Simulation summary

PBEsol gives monoclinic SiGe [C2/m, monoclinic] a d_min (non-H atoms only) of 2.359 Å. PBE+D3(BJ) gives trigonal MgI2O6 [P3, trigonal] a unit cell dimension a of 5.587 Å and a c-axis lattice parameter of 4.707 Å. PBE+D3(BJ) gives monoclinic tantalum platinum selenide (TaPtSe4) [C2/c, monoclinic] a unit cell dimension a of 11.66 Å, a length of lattice vector b of 7.026 Å, a c-axis lattice parameter of 6.270 Å, a ρ of 8.950 g cm⁻³, an average nearest-neighbour interatomic distance of 2.511 Å and a ∠(a, c) of the conventional cell of 92.24 degrees. PBEsol gives monoclinic PbSn2Si2Ge5 [C2, monoclinic] a ρ of 5.569 g cm⁻³, an average nearest-neighbour interatomic distance of 2.483 Å, a unit cell dimension a of 13.14 Å, a length of lattice vector b of 5.918 Å, a c-axis lattice parameter of 9.298 Å and a ∠(a, c) of the conventional cell of 134.6 degrees. MACE-MPA-0 (machine-learned potential) predicts that Sc substituting for Sr in SrCdF4 [R-3m] (1 in 4) has an energy of substitution of -0.1 eV. PBE+D3(BJ) predicts that a freestanding sheet of orthorhombic tungsten molybdenum sulfide (WMoS4) [Pmmn, orthorhombic] (N = 2 layers) has a CBM depth below vacuum of 4.1 eV. PBE gives a (001)-oriented surface of FeB-type TiSi (10.0 Å slab) a work function Φ of 4.1 eV. LAK predicts that a neutral Mo vacancy (site 2 of 2) in MoN [P63/mmc] (32-atom cell) has a DOS near E_F (about ±0.4 eV) of 0.378 states/eV per atom. PBE+D3(BJ) gives a freestanding sheet of monoclinic BiSbTe3 [P2/m, monoclinic] (N = 2 layers) a cleaving energy of 0.4 J/m². r2SCAN+rVV10 gives the O_i (q = 0) defect in AlB2-type YB2 (24-atom supercell) a DOS near E_F (about ±0.4 eV) of 0.254 states/eV per atom. PBE gives a (110)-oriented surface of half-Heusler NiMnAs (4.0 Å slab) an average nearest-neighbour interatomic distance of 2.363 Å, a slab thickness d between the centres of the outermost atoms of 1.966 Å and a shortest interatomic distance of 2.353 Å. PET-OMAD-S (machine-learned potential) gives the Te_Hf (q = 0) defect in a sheet of hafnium telluride (HfTe2) (supercell size: 36 atoms, chemical potential limit: Te-rich) a defect formation enthalpy ΔH_f of 1.0 eV. PBE predicts that ZrNbN2 [P-6m2] has a unit cell dimension a of 3.071 Å and a c-axis lattice parameter of 5.568 Å. r²SCAN predicts that W substituting for Mo (site 2 of 2) in FeMoPSb [Pm] (25% W) has a DOS near E_F (about ±0.4 eV) of 0.635 states/eV per atom, a spin polarization P close to the Fermi level of -14.96 %, a net spin magnetic moment per cell of 5.537 μ_B and a largest single-site spin moment (m_max) of 1.785 μ_B. MACE-MPA-0 (machine-learned potential) gives a neutral H interstitial in SnO [Pmn21] (under +2.4% of biaxial strain in the (010) plane, 32-atom cell, Sn-rich) (remark: doubtful: it includes the strain energy of another functional's geometry) a defect formation enthalpy ΔH_f of 0.3 eV. PBE+D3(BJ) gives rhombohedral ZrNCl [R-3m, rhombohedral] a calculated direct band gap of 2.140 eV. As measured, it has a smallest direct gap of 3.4 eV (at an unstated temperature, by optical absorption). rev-vdW-DF2 predicts that a freestanding sheet of monoclinic PtSn2S2Se4 [Cm, monoclinic] (layer count 1) (remark: doubtful: it includes the strain energy of another functional's geometry) has a ΔE_f of -0.3 eV/atom. r²SCAN predicts that a neutral Ge-on-Au antisite in ScAuGe [P63mc] (36-atom cell) has a DOS near E_F (about ±0.4 eV) of 0.310 states/eV per atom. HSE06@PBE predicts that a (11-20)-oriented surface of trigonal Al2PAs [P3m1, trigonal] (9.9 Å slab) has a CBM depth below vacuum of 3.6 eV. PBE+D3(BJ) gives a sheet of Sb4Se3Te3 [C2/m] (1 layer) (remark: doubtful) a harmonic average of the effective mass of holes over crystal directions of 1.044 m₀. PBEsol gives orthorhombic GeSiO4 [C2221, orthorhombic] a ρ of 3.114 g cm⁻³, an average nearest-neighbour interatomic distance of 1.649 Å, a unit cell dimension a of 7.076 Å, a length of lattice vector b of 7.080 Å, a c-axis lattice parameter of 7.013 Å and a Ge–neighbour distance averaged over the 4 closest atoms of 1.742 Å. PBEsol gives a (11-20)-oriented surface of CuPt-ordered InGaAs2 (6.2 Å slab) an ionisation energy of 5.0 eV. r2SCAN+D3(BJ) predicts that a (100)-oriented surface of orthorhombic Al2GaSb2As [Imm2, orthorhombic] (6.4 Å slab) has a CBM depth below vacuum of 4.8 eV. PBE predicts that tetragonal B2TaNbO8 [I-4m2, tetragonal] has a mean atomic volume of 9 Å³/atom. PBE predicts that a (001) surface slab of Fe-Co-Ni compound FeCoNi (with a thickness of about 12 Å, orientation given in the ordered crystal's own axes) has a DOS near E_F (about ±0.2 eV) of 0.924 states/eV per atom, a spin polarization P close to the Fermi level of -67.80 % and a largest single-site spin moment (m_max) of 2.884 μ_B. PBE predicts that orthorhombic Fe-Pd compound FePd3 [Pmmm, orthorhombic] has a unit cell dimension a of 2.758 Å, a length of lattice vector b of 3.802 Å, a c-axis lattice parameter of 5.593 Å, a ρ of 10.62 g cm⁻³, an average nearest-neighbour interatomic distance of 2.710 Å and a Pd–neighbour distance averaged over the 12 closest atoms of 2.755 Å. LDA predicts that a (101)-oriented surface of tetragonal nickel thallium sulfide (Ni2TlS2) [I4/mmm, tetragonal] (7.1 Å slab) has an E_surf of 0.7 J/m². SevenNet-0+D3(BJ) (machine-learned potential) predicts that rhombohedral sodium strontium bismuth oxide (NaSr3BiO6) [R-3c, rhombohedral] has a mean atomic volume of 15 Å³/atom. PBEsol predicts that the Sr_Y defect in monoclinic yttrium scandium aluminum nitride (YSc2AlN4) [P2/m, monoclinic] (substitution level 1/4) has an energy of substitution of 4.6 eV. rigid-ion Morse (force field) gives trigonal scandium aluminum oxide (ScAl3O6) [P-3m1, trigonal] a mean atomic volume of 10 Å³/atom. PET-OMat-S (machine-learned potential) predicts that rhombohedral In5P3As2 [R3m, rhombohedral] has a ΔE_f of -0.2 eV/atom. r²SCAN gives the H_i (q = 0) defect in trigonal hafnium zirconium sulfide (Hf3ZrS8) [P-3m1, trigonal] (36-atom supercell) (remark: doubtful) a net spin magnetic moment per cell of 0.434 μ_B and a largest single-site spin moment (m_max) of 0.043 μ_B.